Calculated properties

GGA-PBEsol gives InP (space group P63/mmc) a volume of 20.7 Å³ per atom. In experiments on InP (F-43m), the volume is 25.41 Å³/atom (diffraction).

r2SCAN+rVV10 predicts that the Si_As defect in AsGaNi5 (space group P4/mmm) (1 out of 4) has a D(E) averaged from about 0.4 eV below to about 0.4 eV above E_F of 0.592 states/eV per atom.

GGA-PBEsol gives the V_Mg^0 defect in BiMgPt6 (space group P4/mmm) (32-atom supercell, elemental reference states) an E_form of 3.36 eV.

OFR2 gives the Vac_N^0 defect (next to 6 Zr) in CN2VZr2 (space group P3m1) (24 atoms per supercell) a DOS spin polarization near E_F of -6.43 %, a total magnetization of the cell of 0.113 μ_B and a largest local magnetic moment (spin contribution) of 1.319 μ_B.

r²SCAN predicts that a neutral Ca vacancy in CaScCuS2Te (space group Cmcm) (36-atom cell) has an avg. 1NN radial relaxation around the defect (+ outward, − inward) of 0.032 Å and a max. displacement of host atoms of 0.117 Å.

r²SCAN predicts that K substituting for Cs in Cs2PdI2Cl4 (space group I4/mmm) (1 in 8) has a substitution energy of 0.47 eV.

r2SCAN+SOC predicts that the Li_Pt defect in fluorite-type Al2Pt (space group Fm-3m) (1 out of 16) has a D(E) averaged from about 0.4 eV below to about 0.4 eV above E_F of 0.363 states/eV per atom.

GGA-PBEsol gives the (100) surface of Ti3Au4Al (space group I4/mmm) (4.4 Å film) a workfunction of 4.44 eV.

PET-OMat-S (machine-learned potential) predicts that anticotunnite Mg2Si has a volume of 19.8 Å³ per atom. Experiment gives Mg2Si (Fm-3m) a volume of 21.34 Å³/atom (diffraction).

MACE-MPA-0 (machine-learned potential) predicts that CdCs2GeOS3 (space group P1) has a K_0 of 24 GPa.

DFT-LDA gives the (110) surface of TaPtCuZn (space group F-43m) (17.4 Å film) a workfunction of 4.96 eV.

vdW-DF2 gives the (100) surface of CuIrS2 (space group P2/m) (17.7 Å film) a VBM depth below vacuum of 3.95 eV.

r²SCAN predicts that Cu2TaTi3 (space group P4/mmm) has a ν (Hill average) of 0.409, a polycrystalline longitudinal elastic wave velocity v_l of 4.735 km/s, a S-wave velocity of the polycrystalline material of 1.860 km/s and an elastic-constant Debye temperature T_D of 252.1 K.

r²SCAN gives a (100)-oriented surface of MnO6Sr2Te (space group I4/m) (film thickness 8.4 Å) (remark: not the ground state) a mean nearest-neighbor separation of 2.016 Å, a slab thickness d between the centres of the outermost atoms of 7.645 Å and a shortest interatomic distance of 1.731 Å.

PET-MAD-S 1.6 (machine-learned potential) predicts that the (110) surface of ZrAg5 (space group P4/mmm) (6.2 Å film) has a surface energy σ of 1.22 J/m^2.

MACE-MPA-0 (machine-learned potential) gives CoMnRuSi (space group F-43m) a min. optical phonon freq. at Γ (imag. as negative) of 214.6 cm-1.